Computed values

Calculations on InGaSe2 (P4/mmm) (+1.5% biaxial strain in the (001) plane) with PBEsol yield an atomic volume of 22.6 Å³ per atom.

Calculations on tetragonal ordered InP0.25As0.25Sb0.5 (I-4) (+1.5% biaxial strain parallel to (001)) with PBE+D3(BJ) yield an atomic volume of 31.7 Å³ per atom.

With PBE, we obtain for hexagonal Zn4InAlO7 (P63/mmc) an atomic volume of 12.0 Å³ per atom.

In the lab, unstrained LiHS (Pmc21) shows a volume of 15.81 Å³/atom (diffraction). With PBEsol, we obtain for orthorhombic LiHS (Pmc21) (-2% [010] uniaxial strain) an atomic volume of 15.0 Å³ per atom.

With PBEsol, we obtain for rhombohedral NbSiC2 (R3m) (-1.5% [1-100] uniaxial strain) an atomic volume of 12.0 Å³ per atom.

Calculations on trigonal Pt3Ni4Ge3Si (P3m1) with PBEsol yield an atomic volume of 13.9 Å³ per atom.

With PET-OMAD-S (machine-learned potential), we obtain for tetragonal MoAs (I41md) (+0.5% biaxial strain parallel to (001)) an atomic volume of 15.9 Å³ per atom.

With SevenNet-0 (machine-learned potential), we obtain for AgBiV4O12 (P-1) an atomic volume of 15.5 Å³ per atom.

Calculations on rhombohedral GaBP2 (R3m) (-2% biaxial strain parallel to (0001)) with PBE+D4 yield an atomic volume of 15.1 Å³ per atom.

Calculations on Ga3ScO6 (R3) (R3 order with 50% unlike pairs) with MACE-MPA-0+D3(BJ) (machine-learned potential) yield an atomic volume of 10.3 Å³ per atom.

Calculations on trigonal ordered Cd0.5Zn0.5S0.75Se0.25 (P3m1) (+1.5% biaxial strain parallel to (0001)) with Stillinger-Weber (force field) yield an atomic volume of 23.6 Å³ per atom.

Calculations on InSbSTe2 (R3m) with PET-OMat-S+D3(BJ) (machine-learned potential) yield an atomic volume of 28.4 Å³ per atom.